First-principles data

r2SCAN gives MgLaPt intermetallic (P4/nmm) a length of lattice vector a of 4.248 Å, a c-axis lattice parameter of 7.839 Å, a D_calc of 8.412 g/cm3, a mean nearest-neighbour distance of 2.934 Å and a min. internuclear distance of 2.850 Å.
PBEsol predicts that the gadolinium ruthenium boride GdRu₃B₂ (P6/mmm) has a length of lattice vector a of 5.469 Å and a c-axis lattice parameter of 2.991 Å. Measurements on GdRu3B2 (P6/mmm) find a = 5.493, c = 3.024 Å (diffraction).
r2SCAN predicts that the Na_{Hf} defect in zircon-type hafnium silicate (substituted fraction x = 1/6) has a length of lattice vector a of 6.573 Å, a c-axis lattice parameter of 6.069 Å, a mean dopant-site bond length (CN = 8) of 2.350 Å and a relative change in volume per atom of 2.268 %.
r2SCAN gives TiAu₂Al intermetallic (Fm3̄m) a length of lattice vector a of 6.412 Å, a D_calc of 11.81 g/cm3, a mean nearest-neighbour distance of 2.776 Å and a min. internuclear distance of 2.776 Å.
r2SCAN predicts that the Ni_{Ga} defect (site 2 of 2) in cadmium gallium oxide CdGa₄O₇ (C2/c) (substituted fraction x = 1/8) has a length of lattice vector a of 12.93 Å, a unit-cell edge length b of 9.085 Å, a c-axis lattice parameter of 5.592 Å, a mean dopant-site bond length (CN = 4) of 1.849 Å and a relative change in volume per atom of -0.018 %.
r²SCAN+D3(BJ) predicts that the Al_{Pt} defect in PtBr₂I₂ (C2/m) (substituted fraction x = 1/5) has a length of lattice vector a of 8.331 Å, a unit-cell edge length b of 9.176 Å, a c-axis lattice parameter of 3.959 Å, a mean dopant-site bond length (CN = 6) of 2.661 Å and a relative change in volume per atom of 0.674 %.
r2SCAN gives the Sb_{Cd} defect in ordered Cd₀.₂₅Zn₀.₇₅O (I4̄2m) (substituted fraction x = 1/4) a length of lattice vector a of 4.726 Å, a c-axis lattice parameter of 9.305 Å, a mean dopant-site bond length (CN = 4) of 2.164 Å and a relative change in volume per atom of 1.669 %.
r2SCAN predicts that As substituting for Se (next to 4 In) in CaMnIn4Se8 (R3m) (1 in 16) has a length of lattice vector a of 8.152 Å, a c-axis lattice parameter of 19.75 Å, a mean dopant-site bond length (CN = 4) of 2.683 Å and a relative change in volume per atom of -0.492 %.